First-principles data

Task: estimate the PBE+SOC result for a (11-20)-cut slab of bismuth (Bi) (about 9 Å thick, with As for the outermost Bi).
Answer: work function φ 4.59 eV

Task: estimate the PBEsol result for the (001) facet of W2MoSi6 (tungsten molybdenum silicide) in Fmmm, orthorhombic (13.7 Å film).
Answer: work function φ 4.40 eV

Q: What does r2SCAN give for Al1 La1 O6 Sc1 Y1 in R3, rhombohedral?
A: The calculated bandgap is 5.16 eV.

Task: estimate the PBE+D3(BJ) result for phosphorus incorporated on the tellurium sublattice in CdI2-type titanium ditelluride (1 in 18).
Answer: length of lattice vector a 3.684 angstrom, cell length c 6.325 angstrom, doped-site bond distance d_avg, averaged over the 3 nearest neighbours 2.410 angstrom and atomic volume change ΔΩ/Ω0 -1.450 %

Q: What does PW91 give for arsenic incorporated on the tellurium sublattice in ordered CdS0.5Te0.5 in P-4m2, tetragonal (1 in 8)?
A: The calculated widest gap in the density of states around EF is 0.352 eV and the calculated HOMO-LUMO energy gap ΔEHL is 0.000 eV.

Q: What does r2SCAN give for BaPbSO5 in Cm?
A: The CBM effective mass is 0.92 m_0.

Task: estimate the PBE result for a sheet of MgCdI4.
Answer: length of lattice vector a 4.270 angstrom, average nearest-neighbor distance 2.971 angstrom, vertical height h between the lowest and highest atoms 3.418 angstrom, mean Cd–neighbor distance (6 nearest neighbors) 3.026 angstrom and mean Mg–neighbor distance (6 nearest neighbors) 2.963 angstrom

Q: What does PBE+D3(BJ) give for a 2D slab of ordered In0.5Ga0.5Se in P3m1, trigonal (1 layer)?
A: The cleaving energy is 0.30 J m-2.

Task: estimate the PBE+D3 result for the (110) surface of LiZn in Pm-3m (10.7 Å film).
Answer: DOS near EF (about ±0.2 eV) 0.372 states/eV per atom

Task: estimate the SevenNet-0 (machine-learned potential) result for gallium incorporated on the copper sublattice (site 2 of 2) in MgCuO2 (magnesium copper oxide) in P21/m, monoclinic (1 in 8).
Answer: substitution energy -2.59 eV

Q: What does PBE give for Ta substituting for Mo in double perovskite Ba2FeMoO6 in Fm-3m (1 in 4)?
A: The DOS near EF (about ±0.4 eV) is 0.193 states/eV per atom, the spin polarization P close to the Fermi level is -97.24 %, the net spin magnetic moment per cell is 17 μ_B and the maximum spin magnetic moment on a single atom is 3.618 μ_B.

Q: What does MACE-MPA-0 (machine-learned potential) give for an ordered Cd0.5Mg0.5O(10-10) slab in R-3m, rhombohedral (3.6 Å film)?
A: The surface energy σ is 1.22 J m-2.

Q: What does MACE-MPA-0 (machine-learned potential) give for arsenic incorporated on the silicon sublattice in Ge1 Si1 W1 in Cmcm, orthorhombic (1 in 12)?
A: The substitution energy is 1.05 eV.

Q: What does LDA give for a sheet of Janus PtSSe in P3m1 (2 layers) (remark: doubtful)?
A: The E_vac − E_VBM is 5.87 eV.

Q: What does PET-MAD-S 1.6 (machine-learned potential) give for Nb substituting for Re in cubic ReO3 in Pm-3m (1 in 8)?
A: The substitution energy is -3.13 eV.

Task: estimate the LDA result for an ordered Hf0.5Ti0.5C(110) slab in P4/mmm, tetragonal (8.9 Å film).
Answer: work function φ 4.37 eV

Q: What does LDA (VWN) give for Ti4V3MoN4 (titanium vanadium molybdenum nitride) in Pmm2, orthorhombic?
A: The DOS near EF (about ±0.4 eV) is 0.689 states/eV per atom.

Task: estimate the LDA result for the (11-20) surface of GaAlPSb in R3m (6.3 Å film) (remark: doubtful: it includes the strain energy of another functional's geometry).
Answer: surface energy σ 0.77 J m-2

Task: estimate the PBEsol result for antimony incorporated on the germanium sublattice in ordered PdGe0.5Si0.5 in P4mm, tetragonal (1 in 8).
Answer: length of lattice vector a 3.416 angstrom, cell length c 5.116 angstrom, doped-site bond distance d_avg, averaged over the 6 nearest neighbours 2.648 angstrom and atomic volume change ΔΩ/Ω0 1.807 %

Task: estimate the PBEsol result for a sheet of GaAlO3.
Answer: calculated widest gap in the density of states around EF 1.516 eV and calculated HOMO-LUMO energy gap ΔEHL 1.516 eV

Q: What does CHGNet 0.3.0 (machine-learned potential) give for a wurtzite mercury telluride(10-10) slab (8.0 Å film)?
A: The surface energy σ is 0.01 J m-2.

Q: What does PBEsol give for Y2CH2 in P-3m1, trigonal?
A: The length of lattice vector a is 3.622 angstrom, the cell length c is 5.926 angstrom, the density is 4.731 g/cm3, the average nearest-neighbor distance is 2.324 angstrom and the min. internuclear distance is 2.283 angstrom.
In the lab, Y2CH2 (P-3m1) shows a = 3.656, c = 5.997 Å (diffraction).

Q: What does GLLB-SC give for an ordered Ca0.5Sr0.5F2(11-20) slab in R-3m, rhombohedral (5.9 Å film)?
A: The calculated bandgap is 12.51 eV.

Q: What does PBE give for LuScPt2Bi2 in R3m?
A: The elastic stiffness coefficient c44 is 38.74 GPa, the ν (Hill average) is 0.313, the longitudinal sound velocity vl (polycrystalline) is 3.547 km/s, the transverse elastic wave velocity in the polycrystal is 1.850 km/s and the Debye temperature ΘD from the average sound velocity is 213.5 K.

Task: estimate the PET-MAD-S 1.6 (machine-learned potential) result for the (100) facet of TiVCo2Si2 (titanium vanadium cobalt silicide) in Pmn21, orthorhombic (7.2 Å film).
Answer: surface energy σ 3.04 J m-2

Q: What does PBE give for a B1 scandium monosulfide(001) slab (12.9 Å film)?
A: The work function φ is 2.83 eV.

Task: estimate the TPSS result for the (11-20) facet of In2GaAlN4 (indium gallium aluminum nitride) in P3m1, trigonal (5.1 Å film) (remark: doubtful: it includes the strain energy of another functional's geometry).
Answer: surface energy σ 1.43 J m-2

Q: What does MACE-MPA-0 (machine-learned potential) give for Nb2ZrTiO8 in Pm?
A: The Debye temperature ΘD from the average sound velocity is 476.4 K.

Task: estimate the r2SCAN result for the (001) facet of silver (Ag) (12.4 Å film) (remark: doubtful: it includes the strain energy of another functional's geometry).
Answer: surface energy σ 0.97 J m-2
When Ag (Fm-3m) is measured, the mean surface energy is 1.14 J/m² (crystal-vapour).

Task: estimate the PBEsol result for intermetallic AlPb3 in Pm-3m, cubic (remark: doubtful).
Answer: DOS near EF (about ±0.4 eV) 0.569 states/eV per atom

Task: estimate the r²SCAN+D3(BJ) result for a sheet of InGaS2 in P-3m1 (3 layers).
Answer: orientationally averaged effective hole mass (harmonic average) 6.552 m_0

Q: What does LDA give for orthorhombic dimolybdenum carbide?
A: The calculated bandgap is 0.00 eV.
In experiments on it, the band gap is 0 eV (a metal, no gap).